Calculations on F1 Mg1 O2 Sb1 (P21/m, no. 11) (ε_[001] = +2%, uniaxial) with r2SCAN+rVV10+SOC yield an atomic volume of 13.1 Å³ per atom.

With DFT-r2SCAN, we obtain for Cd3 Hg2 S1 Te4 (R3m, no. 160) (remark: doubtful: the gap is so narrow that the bands may be inverted) a direction-averaged hole mass mh (harmonic mean) of 0.069 mₑ.

Calculations on S3 Se3 Sn2 V1 (P3m1, no. 156) (at 1 gigapascals) with rVV10 yield a theoretical band gap Eg of 0.00 eV.

Calculations on Al3 O8 Sc1 Zn2 (R-3m, no. 166) with DFT-r2SCAN yield a direction-averaged hole mass mh (harmonic mean) of 1.331 mₑ.

Calculations on CsRbHCl (R3m) (+1.6% biaxial strain in the (0001) plane, other dimensions held) with DFT-r2SCAN (remark: without LO-TO splitting) yield a highest Γ-point phonon frequency of 534 1/cm.

Calculations on Ag2 Au1 In6 Ni3 (R-3, no. 148) with BEEF-vdW yield a mean density of states in a window of roughly ±0.4 eV centred on EF of 0.507 states/eV per atom and a ΔH_mix relative to NiAuIn2 (P-3m1) and NiAgIn2 (P-3m1) of 1.415 meV/atom.

With DFT-r2SCAN, we obtain for Hf3 Si2 (P4/mbm, no. 127) (biaxial ε∥ = +0.5%, (001) plane) an atomic volume of 18.0 Å³ per atom.

Calculations on Cl4 Cs3 Rb1 (Cmmm, no. 65) with DFT-HSE06 yield a theoretical band gap Eg of 6.10 eV.

Calculations on C1 Li1 Sc1 (F-43m, no. 216) with RPA@r2SCAN yield a ΔEf of -0.38 eV/atom.

With DFT-HSE06, we obtain for Li2 S1 Se2 Sn1 (Imm2, no. 44) (remark: without LO-TO splitting) a highest Γ-point phonon frequency of 349 1/cm.

With DFT-PBEsol, we obtain for Hg1 Se1 Te2 Zn2 (Imm2, no. 44) a lowest Γ-point phonon frequency excluding acoustic modes (imaginary reported as negative) of 28.78 1/cm.

With r2SCAN+D3(BJ)-ATM, we obtain for CaZrSiGeO7 (P1) (remark: doubtful: it includes the strain energy of another functional's geometry) a ΔEf of -3.04 eV/atom.

With SevenNet-l3i5 (machine-learned potential), we obtain for Cu1 In1 Sc1 (F-43m, no. 216) a lowest Γ-point phonon frequency excluding acoustic modes (imaginary reported as negative) of 121.5 1/cm.

With PET-MAD-S 1.6 (machine-learned potential), we obtain for At2 Cs2 Na2 O1 (I4/mmm, no. 139) an atomic volume of 38.1 Å³ per atom.

With DFT (LDA), we obtain for β-Sn (ε_[001] = +0.5%, uniaxial) a mean density of states in a window of roughly ±0.2 eV centred on EF of 0.489 states/eV per atom, an average Fermi velocity of 12.31 10⁵ m/s, a strain energy per atom of 0.091 meV/atom and a tension-positive uniaxial stress of 0.416 GPa.

With DFT-PBEsol, we obtain for FrK2I2Cl (Cm) a bulk modulus B of 12 GPa.

With HSEsol, we obtain for Ba2 Mg3 Si1 (R-3m, no. 166) (remark: without LO-TO splitting) a highest Γ-point phonon frequency of 287 1/cm.

With SCAN, we obtain for Au4 Li1 Y1 (R3m, no. 160) (lattice fixed to that of YPdAu4) a mean density of states in a window of roughly ±0.2 eV centred on EF of 0.388 states/eV per atom.

Calculations on Ga1 In2 Se3 (C2/m, no. 12) with r2SCAN+D3(BJ) yield a volumetric mass density of 5.342 g/cm^3, a mean NN distance of 2.548 Å, a lattice parameter a of 16.95 Å, a lattice constant b of 3.922 Å, a unit cell dimension c of 10.21 Å and a β (conventional cell) of 100.9 °.

As measured, LaCuOTe (P4/nmm) has a band gap of 2.4 eV (powder, optical measurement). With DFT-HSE06, we obtain for LaCuOTe (P4/nmm) a theoretical smallest direct gap of 2.245 eV.

With r2SCAN+D3(BJ)-ATM, we obtain for Ba2 Cl2 O2 Zn1 (C2/m, no. 12) an atomic volume of 23.0 Å³ per atom.

With DFT-PBEsol, we obtain for Rb2PtSe2 (Immm) (on the lattice of Rb2PtS2) (remark: without LO-TO splitting) a highest Γ-point phonon frequency of 245 1/cm.

With GW (G₀W₀@r2SCAN), we obtain for Ru2 Si1 Zr1 (Fm-3m, no. 225) a theoretical smallest direct gap of 0.920 eV.

Calculations on Al1 B2 P3 (P3m1, no. 156) with HISS yield a theoretical smallest direct gap of 2.639 eV.